First-principles data

Within GGA-PBE, the (100) face of monoclinic Au1 Ni2 in No. 12 (19.6 Å thick film) is found to have a density of states within about 0.2 eV of the Fermi energy of 1.549 states/eV per atom, a spin polarization P close to the Fermi level of -75.93 % and a maximum site-projected spin moment of 0.738 μ_B.
A sheet of Sc2F3Br3 in R3 (1 layer) was studied in PBE0+D3(BJ) (remark: doubtful), where its electron affinity equals 2.04 eV.
trigonal Al1 N2 W1 in No. 156 was studied in SevenNet-0 (machine-learned potential) (remark: without LO-TO splitting), where its ω$_{max}$(Γ) equals 731 cm⁻¹.
Within LDA+SOC, orthorhombic S1 Y1 in No. 71 is found to have a calculated band gap of 0.00 eV. As measured, S1 Y1 (Fm-3m) has a band gap of 0 eV (a metal, no gap).
Within r²SCAN, monoclinic Ge2 Si2 Ti1 Zr1 in No. 5 is found to have an E$_{form}$ of -0.45 eV atom⁻¹.
The (010) face of orthorhombic Ge1 O4 Ti1 in No. 65 (9.8 Å thick film) was studied in r²SCAN, where its valence band maximum below the vacuum level equals 7.78 eV.
Co in Fd-3m was studied in GGA-PBE, where its density of states within about 0.2 eV of the Fermi energy equals 1.117 states/eV per atom, its spin polarization P close to the Fermi level equals -71.90 % and its maximum site-projected spin moment equals 1.761 μ_B. When Co (P63/mmc) is measured, the ordered moment is 1.71 μB (powder, for Co).
Within revPBE, a (110)-oriented film of B1 N1 (roughly 8 Å in thickness, outermost B sites occupied by Ga) is found to have a density of states within about 0.2 eV of the Fermi energy of 0.201 states/eV per atom.
A neutral vacant O site (Va$_{O}$) (site 2 of 2) in tetragonal O2 Sn1 in No. 87 (36-atom simulation cell) was studied in PBE0@PBE, where its calculated gap between the highest occupied and lowest unoccupied levels equals 2.239 eV.
The (010) face of orthorhombic Ge1 Si1 Zr1 in No. 43 (11.4 Å thick film) was studied in GGA-PBE, where its WF equals 3.53 eV.
rhombohedral Bi1 Na1 O6 Sn2 in No. 146 was studied in GGA-PBEsol, where its m$_{h}$* (harmonic average over directions) equals 1.702 m₀, its shear modulus (VRH average) equals 63.70 GPa, its polycrystalline Young's modulus (Hill) equals 163.4 GPa, its C$_{11}$ equals 230.6 GPa, its C$_{12}$ equals 108.5 GPa and its C$_{13}$ equals 73.92 GPa.
Within PET-OMat-S (machine-learned potential), a neutral vacant Cr site (Va$_{Cr}$) in AlB2-type CrB$_{2}$ in No. 191 (24-atom cell, B-rich growth conditions) is found to have a defect formation enthalpy ΔH$_{f}$ of -0.13 eV.
A 2D form of orthorhombic ordered GeS$_{0.5}$Se$_{0.5}$ in No. 26 (4-layer stack) was studied in rev-vdW-DF2 (remark: doubtful), where its valence band maximum below the vacuum level equals 4.91 eV. In experiments on GeS0.5Se0.5 (alloy, Pnma), the ionisation energy is 5.6 eV (XPS).
Substitutional P on the C site (P$_{C}$) (next to 3 Si and 1 Ta) in trigonal C4 Si2 Ta1 W1 in No. 156 (1 of 16 replaced) was studied in GGA-PBE, where its ΔE$_{sub}$ equals -0.44 eV.
The (010) surface of SnS in Pnma (8.1 Å film) was studied in GGA-PBEsol, where its electron affinity equals 4.06 eV. Measurements on SnS (Pnma) find an electron affinity of 3.65 eV (single crystal, 300 K, XPS and IPES).
Within GGA-PBEsol, rhombohedral ordered SnS$_{1.5}$Se$_{0.5}$ in No. 166 is found to have a cell parameter a of 7.475 Å and a lattice parameter c of 17.85 Å.
Within rSCAN, akimotoite (MgSiO$_{3}$) (remark: doubtful: it includes the strain energy of another functional's geometry) is found to have an E$_{form}$ of -2.93 eV atom⁻¹. When it is measured, the formation enthalpy is -1486.6 kJ/mol (ilmenite, 298 K).
Within GGA-PBEsol, monoclinic ordered PtGe$_{0.125}$Si$_{0.875}$ in No. 6 is found to have an E$_{form}$ of -0.71 eV atom⁻¹.
A sheet of GeSb2Te4 in R3m (1 layer) was studied in r2SCAN+rVV10 (remark: doubtful), where its valence band maximum below the vacuum level equals 4.70 eV.
rhombohedral Cr1 Mn1 Te2 in No. 160 was studied in GGA-PBE, where its calculated band gap equals 0.00 eV.
The (100) surface of TlGaSe2 in I4/mcm (7.8 Å film) was studied in DFT-LDA, where its surface energy equals 0.27 J/m^2.
Within PW91, the (001) face of rock salt ZrN (9.1 Å thick film) (remark: doubtful: it includes the strain energy of another functional's geometry) is found to have a surface energy of 1.49 J/m^2.
In2GaAl2P5 in R3m was studied in GGA-PBE, where its m$_{h}$* (harmonic average over directions) equals 0.239 m₀, its shear modulus (VRH average) equals 39.79 GPa, its polycrystalline Young's modulus (Hill) equals 100.5 GPa, its C$_{11}$ equals 129.6 GPa and its C$_{12}$ equals 43.62 GPa.
Within PET-OMat-S (machine-learned potential), the (100) surface of Au3In in Pmmn (9.6 Å film) is found to have a surface energy of 0.56 J/m^2.